Computed values

1. Ta$_{3}$NiAl$_{2}$C [Fd$\bar{3}$m, cubic]: PBE calculated band gap on the k-point mesh, which may exceed the true gap (0 if below 0.1 eV) 0.00 eV
2. NiFe [Pmmn, orthorhombic], (001) biaxial strain, ε = +2%: LDA (VWN) net magnetization 1.55 μB per atom; vs measured: unstrained Fe0.5Ni0.5 (alloy, Fm-3m): saturation moment per atom 1.69 μB (experimental value quoted from Swartzendruber et al.)
3. Au3CdSn [P3m1]: SevenNet-0 (machine-learned potential) (remark: without LO-TO splitting) highest phonon wavenumber at q = 0 (without LO–TO splitting) 129 cm^-1
4. RbPb$_{2}$I$_{5}$ [I4/mcm, tetragonal], (110) biaxial strain, ε = +2.25%: HSE06 calculated VBM–CBM gap 2.71 eV
5. wurtzite HgTe [P63mc], +0.75% biaxial strain in the (11-20) plane: PBEsol calculated VBM–CBM gap 0.00 eV; vs measured: unstrained HgTe (phase not stated): band gap 0.0 eV (zero-gap material)
6. Sr$_{2}$TiSnO$_{6}$ [I4/m, tetragonal], +1.5% [001] uniaxial strain, lateral dimensions fixed: PBEsol (remark: doubtful) orientationally averaged effective hole mass (harmonic average) 1.780 m0
7. InGaSe3 [P63/mmc]: MACE-MPA-0 (machine-learned potential) E$_{form}$ -0.41 eV/atom
8. cubic perovskite LaAlO$_{3}$, under uniaxial strain of -3% in the [001] direction: PET-OMat-S (machine-learned potential) elastic strain energy 8.689 meV per atom, longitudinal stress in uniaxial tension (+) or compression (−) -8.548 GPa
9. RuIrNi$_{2}$Si$_{8}$ [P4/mmm, tetragonal]: PBEsol density of states within about 0.4 eV of the Fermi energy 0.288 states/eV per atom
10. ZnTlGaO4 [R3m]: WC m$_{e}$* 0.12 m0
11. BiSbAs$_{2}$O$_{10}$ [P$\bar{1}$, triclinic], (100) biaxial strain, ε = +2%: PBE m$_{e}$* 0.72 m0
12. CaBaHfZrO$_{6}$ [Pm, monoclinic], under uniaxial strain of +1% in the [100] direction: PBE calculated minimum direct energy gap 3.820 eV